We ran DFT-LDA on CdZn3O4 (Cm) and found that its hole effective mass (harmonic mean over directions) is 0.236 mₑ.
We ran DFT (PBEsol) on Cs2PbCl6 (Fm-3m) (-1.2% biaxial strain in the (001) plane) and found that its atomic volume is 31.0 Å³ per atom. As measured, unstrained Cs2PbCl6 (Fm-3m) has a volume of 31.39 Å³/atom (diffraction).
When Cu3Au-type Ir3Hf (under biaxial strain of +2.4% in the (001) plane) is calculated with PET-OMAD-S (machine-learned potential), the strain-induced change in total energy is 20.86 meV atom⁻¹ and the average of the two in-plane principal stresses (tension taken as positive) is 8.797 GPa.
When rock-salt BaS (Fm-3m) is calculated with GW (G0W0@PBEsol), the theoretical smallest direct gap is 3.514 eV. In the lab, it shows a smallest direct gap of 3.94 eV (NaCl type, single crystal, 2 K, direct gap at X point).
When Nb2TaCN2 (#187) is calculated with rVV10, the E_form is -0.88 eV/atom.
When MoVTaP3 (#156) (in the unit cell of TaNbMoP3) is calculated with DFT (PBEsol), the c-axis resistivity scaling figure of merit (ρ0λ) is 23.94 10⁻¹⁶ Ω m².
When D019 GaTi3 (#194) is calculated with r2SCAN meta-GGA, the theoretical electronic band gap is 0.00 eV.
When zinc-blende ZnS (#216) (under biaxial strain of -3% in the (001) plane) is calculated with DFT (PBEsol) (remark: doubtful), the relative change in the (001) interplanar spacing is 3.609 %.
When zinc-blende CdTe (#216) (biaxially strained by +1.5% in the (001) plane, cell otherwise fixed) is calculated with RPBE, the average electron effective mass is 0.06 mₑ. In the lab, unstrained CdTe (F-43m) shows an electron mass of 0.11 m_e (298 K).
When BiAgBa (#194) is calculated with optB88-vdW, the atomic volume is 34.8 Å³ per atom. Experimentally, it has a volume of 32.39 Å³/atom (diffraction).
When rock-salt TiC (Fm-3m) (at 6 GPa) is calculated with PET-OMAD-S (machine-learned potential), the Hill shear modulus is 153.5 GPa, the Hill-averaged Young's modulus is 391.4 GPa, the elastic constant C11 is 579.5 GPa, the elastic constant C12 is 145.2 GPa, the elastic constant C44 is 121.3 GPa and the Poisson's ratio (Hill) is 0.275. When TiC (Fm-3m) at ambient pressure is measured, the shear modulus is 186 GPa (single crystal, 298 K), the C44 is 178.8 GPa and the Poisson's ratio is 0.187. When TiC (cubic, Fm-3m) at ambient pressure is measured, the C12 is 113 GPa (single crystal, 298 K). When TiC (fcc, Fm-3m) at ambient pressure is measured, the Young's modulus is 451 GPa. When TiC (halite, Fm-3m) at ambient pressure is measured, the C11 is 513 GPa (single crystal).
We ran GW (G0W0@PBE) on MgLiAs (#216) and found that its theoretical electronic band gap is 2.07 eV.
We ran PET-MAD-S 1.6 (machine-learned potential) on Zr4Al2CN (P-3m1) and found that its E_form is -0.99 eV/atom.
We ran DFT (PBEsol) on ScBaGeH (#156) (in the unit cell of BaAlGeH) and found that its average nearest-neighbor distance ⟨dNN⟩ is 2.261 angstrom and its mean first-shell distance at the Sc site is 1.983 angstrom.
When CuAu-ordered Ga0.5Al0.5N (#115) is calculated with PET-OMat-S (machine-learned potential), the atomic volume is 11.2 Å³ per atom.
When Hf (#225) is calculated with PET-OMAD-S (machine-learned potential), the longitudinal sound velocity vl (polycrystalline) is 3.309 km/s, the transverse sound velocity vt of the polycrystalline aggregate is 1.479 km/s and the θD from the mean sound velocity is 178.2 K. When Hf (P63/mmc) is measured, the longitudinal speed of sound is 3840 m/s (polycrystal). When Hf (hcp, P63/mmc) is measured, the transverse speed of sound is 2000 m/s, or 2 km/s. When Hf (phase not stated) is measured, the Debye temperature is 252 K (low-temperature limit, approximate).
When CaF2-type Ga2Pt is calculated with r2SCAN meta-GGA (remark: without LO-TO splitting), the maximum zone-center phonon frequency (no LO-TO splitting) is 167 cm^-1.
We ran DFT (PBEsol) on ordered Si0.5Ge0.5 (#187) (under biaxial strain of -1.2% in the (10-10) plane) and found that its Hill shear modulus is 56.35 GPa, its Hill-averaged Young's modulus is 139.3 GPa, its strain-induced change in total energy is 3.746 meV atom⁻¹, its average of the two in-plane principal stresses (tension taken as positive) is -2.375 GPa, its Poisson's ratio (Hill) is 0.236 and its longitudinal sound velocity vl (polycrystalline) is 6.380 km/s.
When NbAlC2 (#166) is calculated with DFT (PBEsol), the phonon-limited in-plane resistivity ρab at 300 K is 19.85 micro-ohm cm, the c-axis electron-phonon resistivity at 300 K is 31.21 micro-ohm cm, the e-ph coupling constant is 0.509 and the mean free path le of conduction electrons at 300 K is 8.033 nm.
We ran r2SCAN meta-GGA on W2BSi (#187) and found that its electrical resistivity at 300 K is 47.7 micro-ohm cm.
We ran DFT (PBEsol) on NbTiCN (#123) and found that its wavenumber of the lowest-lying optical phonon at the Brillouin zone centre (negative if imaginary) is 240.3 cm^-1.
We ran DFT-LDA on Al2InPAs2 (#119) and found that its E_form is -0.42 eV/atom.
When cubic K3Sb is calculated with HSE06@PBE, the theoretical smallest direct gap is 1.545 eV. In experiments on it, the band gap is 1.4 eV (cubic, p-type photocathode).
When hexagonal La2O3 (#164) is calculated with GW (G0W0@PBE), the theoretical electronic band gap is 5.40 eV. Experiment gives it a band gap of 6.0 eV.
We ran PET-OMat-S (machine-learned potential) on TaGeSi (#129) and found that its atomic volume is 15.6 Å³ per atom.
When delta′-LiAl3 (Pm-3m) is calculated with MS2, the theoretical electronic band gap is 0.00 eV.
When ordered Ga0.25Al0.75Sb0.5As0.5 (#115) is calculated with PET-OMat-S (machine-learned potential), the E_form is -0.28 eV/atom.
We ran r2SCAN+rVV10 on Ga3N2As (#156) and found that its c-axis resistivity scaling figure of merit (ρ0λ) is 91.61 10⁻¹⁶ Ω m².
When BaHI (#129) is calculated with PBE+D3(BJ), the theoretical electronic band gap is 3.19 eV.
When L10 PdPt (P4/mmm) is calculated with r2SCAN meta-GGA (remark: doubtful: it includes the strain energy of another functional's geometry), the mixing enthalpy (reference states: Pd and Pt, both in space group Fm-3m) is -37.65 meV atom⁻¹.
We ran DFT (PBEsol) on tetragonal rutile SnO2 and found that its atomic volume is 12.2 Å³ per atom. In experiments on SnO2 (P42/mnm), the volume is 11.91 Å³/atom (diffraction).
When rhombohedral NaN3 (P = 1.5 GPa) is calculated with DFT (PBEsol), the wavenumber of the lowest-lying optical phonon at the Brillouin zone centre (negative if imaginary) is 133.8 cm^-1.